DFT results

DFT-HSE06 gives Na2ZnGeSeS3 (Cm) a calculated band gap of 2.2 eV. rSCAN gives Na2H2SSe (Pm) a calculated band gap of 3.5 eV. rVV10 gives InSbS3 (Cmc2_1) ([010] axis strained uniaxially by +2.4%) a calculated band gap of 0.7 eV. HISS predicts that Pt2AgAu (P2/m) has a calculated band gap of 0.0 eV. DFT-HSE06 predicts that Cr3Bi2 (R-3m) has a calculated band gap of 0.0 eV. MS-PBEl gives Zr2HfN (P63/mmc) (on the lattice of Zr2TiN) a calculated band gap of 0.0 eV. OFR2 gives IrAl (P3m1) (lattice parameters set to NiAl values) a calculated band gap of 0.0 eV. TASK gives As2Se3 (C2/m) ([010] axis strained uniaxially by -0.5%) a calculated band gap of 1.1 eV. Experiment gives unstrained As2Se3 (amorphous) an optical gap of 1.7 eV (optical absorption edge). rMS-RPBEl predicts that RuRh3Ga4 (P4/mmm) has a calculated band gap of 0.0 eV. DFT-HSE06 gives Pt2Cu (C2/c) (lattice parameters set to Al2Cu values) a calculated band gap of 0.0 eV. SG4 gives LiO (P-6m2) a calculated band gap of 1.7 eV. When LiO (P63/mmc) is measured, the optical gap is 3.0 eV (powder, 295 K, UV/Vis diffuse reflectance). HSE06+D3(BJ) gives ZrVI6 (P-31m) (remark: not the ground state) a calculated band gap of 1.4 eV. evGW@r2SCAN predicts that PbAl2S4 (I422) has a calculated band gap of 3.3 eV. DFT-HSE06 predicts that β-LiAl ((110)-plane biaxial strain: +0.75%) has a calculated band gap of 0.0 eV. Experimentally, unstrained LiAl (NaTl type, Fd-3m) has a band gap of 0 eV (metallic, no gap). evGW@r2SCAN gives SrBi2ZrO6 (R3) (at 4 GPa) a calculated band gap of 4.4 eV. DFT-HSE06 predicts that LaAuZn2In (F222) has a calculated band gap of 0.0 eV. HSEsol gives LuAlB2O6 (R-3) a calculated band gap of 7.6 eV. DD-PBE0 predicts that 2H-YCuO2 (P6_3/mmc) ((0001)-plane biaxial strain: -1%) has a calculated band gap of 4.4 eV. As measured, unstrained YCuO2 (phase not stated) has an optical gap of 3.5 eV. N12-SX predicts that CsSrAs (P4/nmm) has a calculated band gap of 1.6 eV. vdW-DF3-opt1 predicts that MgPd5Al4 (P4/mmm) has a calculated band gap of 0.0 eV. DSH predicts that delafossite AgInO2 (R-3m) has a calculated band gap of 2.3 eV. Experimentally, it has a band gap of 2.0 eV. DFT-HSE06 gives Zr3CuPtNiAl3 (P-6) a calculated band gap of 0.0 eV. DFT-HSE06 predicts that antifluorite Li2O ([001] axis strained uniaxially by -1%) has a calculated band gap of 6.6 eV. When unstrained Li2O (Fm-3m) is measured, the optical gap is 6.6 eV (optical absorption). DFT-r2SCAN gives B2 RhAl ([110] axis strained uniaxially by +2%) a calculated band gap of 0.0 eV.